Computed values

Task: estimate the r2SCAN+rVV10 result for CsTbS2 (P63/mmc, hexagonal).
Answer: shear modulus 28 GPa and Young's modulus 71 GPa

Q: What does HSE06 give for ZnGa2SnP4 (I-42m, tetragonal)?
A: The formation energy is -0.39 eV/atom.

Q: What does r²SCAN give for Ti4NiHg4 (I4/mmm, tetragonal)?
A: The formation energy is -0.08 eV/atom.

Task: estimate the r²SCAN result for rock-salt PrN (Fm-3m, cubic).
Answer: density 7.25 g/cm³
In experiments on PrN (Fm-3m), the density is 7.46 g/cm³ (cubic, 298 K).

Task: estimate the r²SCAN result for the Zr3Ta2C2N2(10-12) surface (P-3m1, trigonal).
Answer: surface energy 2.35 J/m2

Q: What does r²SCAN give for NdCoAsO (P4/nmm, tetragonal)?
A: The volume is 16.6 Å³/atom.

Q: What does r²SCAN give for MgBeAl4Si2N8 (Pm, monoclinic)?
A: The density is 3.23 g/cm³, the energy above competing phases is 33 meV/atom and the cohesive energy is 5.69 eV/atom.

Q: What does PBEsol give for Cu6Ga2Al (P-62m)?
A: The density is 8.14 g/cm³ and the states at Fermi level is 0.25 per eV per atom.

Task: estimate the r²SCAN result for the MgFeGe2(010) surface (Pbam, orthorhombic).
Answer: surface energy 0.88 J/m2

Q: What does the study of adsorption in BEEF-vdW (on RPBE's structures) give for the BaIrO2(110) surface (Cmcm, orthorhombic)?
A: The spread of the adsorption energy of O over BEEF-vdW's ensemble is 0.26 eV, the spread of the adsorption energy of CO over BEEF-vdW's ensemble is 0.22 eV and the spread of the adsorption energy of O less that of CO over BEEF-vdW's ensemble is 0.32 eV.

Q: What does r²SCAN give for Sc3Ru2Si3 (Cmcm, orthorhombic)?
A: The volume is 16.8 Å³/atom.

Task: estimate the r2SCAN+rVV10 result for Ba2ZnTeO6 (Fm-3m, cubic).
Answer: bulk modulus 138 GPa
In the lab, Ba2ZnTeO6 (12-layer polytype, R-3m) shows a bulk modulus of 108 GPa (powder, synchrotron X-ray diffraction in a diamond anvil cell with neon).

Task: estimate the r2SCAN+rVV10 result for K2NaYF6 (P21/c).
Answer: bulk modulus 44 GPa

Q: What does r2SCAN+U+rVV10 give for BaNi2(AsO4)2 (R-3, rhombohedral)?
A: The mean surface energy of the equilibrium shape is 0.92 J/m², the share of the equilibrium shape on its main form of face is 53 %, the flatness of the equilibrium shape is 1.22, the elongation of the equilibrium shape is 1, the sphericity of the equilibrium shape is 0.91 and the formation energy of a 5 nm particle is -1.741 eV per atom.

Q: What does PBEsol give for HfSiO4 (I41/amd)?
A: The formation energy is -3.25 eV/atom.
Experiment gives it a formation enthalpy of -2050.6 kJ/mol (hafnon (zircon structure), 298 K, drop solution calorimetry).

Task: estimate the r²SCAN result for Y6Nb21C26 (Fm-3m).
Answer: density 7.17 g/cm³, energy above competing phases 57 meV/atom, cohesive energy 7.33 eV/atom and states at Fermi level 0.36 per eV per atom

Q: What does r2SCAN+rVV10 give for the (100) surface of Ta (Im-3m)?
A: The surface energy is 2.99 J/m2.
When Ta (bcc, Im-3m) is measured, the mean surface energy is 2.9 J/m² (best value, extrapolated to 0 K).

Task: estimate the r²SCAN result for ScZr2V3N3 (P4/nmm).
Answer: largest atomic moment 1.28 μB, magnetisation 0.00 T and size of the spin polarisation at Fermi level 0.00 %

Task: estimate the r²SCAN result for Ba2HfS5 (P-1, triclinic).
Answer: density 4.73 g/cm³, energy above competing phases 46 meV/atom, cohesive energy 5.07 eV/atom and states at Fermi level 0.05 per eV per atom

Q: What does r²SCAN give for Sc2Ni12P7 (P-6, hexagonal)?
A: The bulk modulus is 195 GPa.

Q: What does r2SCAN, without spin-orbit coupling, at 300 K give for SrZnO2 (Pnma, orthorhombic)?
A: The density-of-states mass of the electrons is 0.34 mₑ and the density-of-states mass of the holes is 6.96 mₑ.

Q: What does r²SCAN give for MnTi2O5 (Cmcm, orthorhombic)?
A: The largest atomic moment is 3.96 μB, the magnetisation is 0.00 T and the lead of parallel spins over the best other order is -22 meV per magnetic atom.

Q: What does r²SCAN give for the NdThCN(001) surface (P4/nmm, tetragonal)?
A: The work function is 1.93 eV.

Task: estimate the r2SCAN+rVV10 result for Ga2GeSiSe2 (R3m).
Answer: volume 23.6 Å³/atom

Task: estimate the r²SCAN result for Ni6RuAl5Si3 (R3m, rhombohedral).
Answer: shear modulus 51 GPa and Young's modulus 140 GPa

Task: estimate the r2SCAN+rVV10 result for TlGa3As4 (I-42m, tetragonal).
Answer: volume 24.2 Å³/atom

Q: What does r²SCAN give for the H(i) defect in Ta6MoN7 (P-62m, hexagonal)?
A: The binding energy of one added H atom is -0.89 eV, the volume that one added H atom takes up is 1.8 Å³ and the change of the cell's net moment with one H atom added is 0.00 μB.

Q: What does r²SCAN give for the (031) surface of Ir3GeSi2 (Pnma)?
A: The work function is 4.80 eV.

Task: estimate the r²SCAN result for Co12Al11P (C2/m).
Answer: bulk modulus 186 GPa

Q: What does HSE06 give for YMnFeO4 (P21/c, monoclinic)?
A: The formation energy is -2.52 eV/atom.

Q: What does r2SCAN+rVV10 give for B4AsP3 (Pmn21, orthorhombic)?
A: The formation energy is -0.38 eV/atom.

Q: What does HSE06, as a correction to r2SCAN+rVV10 give for the GeSi2O6(100) surface (P42/mnm, tetragonal) (against: GaAs) (remark: about 0.8 eV less on a face of like energy)?
A: The ionisation energy by HSE06 is 9.62 eV and the electron affinity by HSE06 is 3.67 eV.